Simulation summary

We ran the study of doping limits (r2SCAN+rVV10, against HSE06's band edges) on thallium hexachlorostannate (Fm3̄m) and found that its n-type doping limit below the conduction band minimum is 0.00 eV.
We ran r2SCAN hyperfine tensor on the negatively charged NV center in diamond at a strain of (+1.25%, +1.25%, 0%) and found that its ¹³C anisotropic hyperfine parameter b (C1 site) is 28.6 MHz.
When Cs₄S₅ (Cm) is calculated with r2SCAN+rVV10, the calculated E_g is 1.7 eV.
We ran PBE on the YZrTe (001) surface (P4/nmm) and found that its surface energy σ is 1.1 J/m².
We ran VASP (LAK) on the cation-first Al₄AsSb₃/GaIn₃As₄ interface with GaIn₃As₄ under +1% strain (remark: positive if it keeps its carrier in the second material) and found that its ΔE_v is -0.0878 eV and its conduction-band discontinuity ΔE_C is 0.746 eV.
We ran PBE+U on Pd(100)|MgO|NiO|MgO at −0.9% strain and found that its electron work function is 3.49 eV, its E_ord is 109 meV, its film stress × thickness is -27.7 N/m and its work of separation is 0.684 J/m².
When spinel CuInSnS₄ (Imma) is calculated with HSE06, the calculated E_g is 1.3 eV. When CuInSnS4 (alloy, Fd-3m) is measured, the band gap is 1.58 eV (80 K, photoluminescence).
When NaC₆ (R3̄m) is calculated with r2SCAN+rVV10, the atomic volume is 10 Å³ per atom.